compound  space group  case  experimental value  method  remark  result
HfVN2  #123  -3.6% uniaxial deformation along [100]  -  r²SCAN  not the ground state  density of states within about 0.2 eV of the Fermi level 0.363 states/eV per atom; mean Fermi velocity 4.482 10⁵ m/s; spin polarisation near the Fermi level 46.80 %; largest spin moment on one atom 1.867 μB
CrMnNi2As2  #189  -  -  GGA-PBEsol  -  magnetic moment 0.96 μB per atom
tetragonal perovskite PbVO3  -  AFM, alternating (110) planes  -  PBE+D3(BJ)  doubtful  energy relative to the ferromagnetic start -19.74 meV per V atom
montroydite (HgO)  Pnma  -  -  HSE06@PBE  -  computed smallest direct gap 2.683 eV
Hf2Ti5N7  #71  -  -  PET-OMAD-S (machine-learned potential)  without LO-TO splitting  highest zone-center phonon 595 cm⁻¹
InGaSeTe  Fmmm  +1.5% uniaxial strain along [010]  -  GGA-PBE  -  computed band gap 0.00 eV
Hf7ZrC8  #12  -  -  optB86b-vdW  -  density of states within about 0.4 eV of the Fermi level 0.144 states/eV per atom
Sr2HfNbO6  P4/mmm  -  -  SevenNet-0 (machine-learned potential)  -  lowest optical phonon at the zone centre (negative if imaginary) 43.48 cm⁻¹
SrMnCoAs2  #119  (001) in-plane biaxial strain of -0.8%  -  DFT-LDA  -  density of states within about 0.2 eV of the Fermi level 0.836 states/eV per atom; spin polarisation near the Fermi level -40.36 %; largest spin moment on one atom 1.442 μB
SiP2O7  #176  (0001) in-plane biaxial strain of +3%  unstrained SiP2O7 (P21/c): volume 10.88 Å³/atom (diffraction)  SevenNet-0 (machine-learned potential)  -  volume 12.6 Å³ per atom
SnC  #186  -  -  PBEsol+D3(BJ)  -  computed smallest direct gap 0.997 eV
TiN  -  +2% uniaxial deformation along [001]  unstrained TiN (Fm-3m): volume 9.51 Å³/atom (diffraction)  rSCAN  -  volume 9.6 Å³ per atom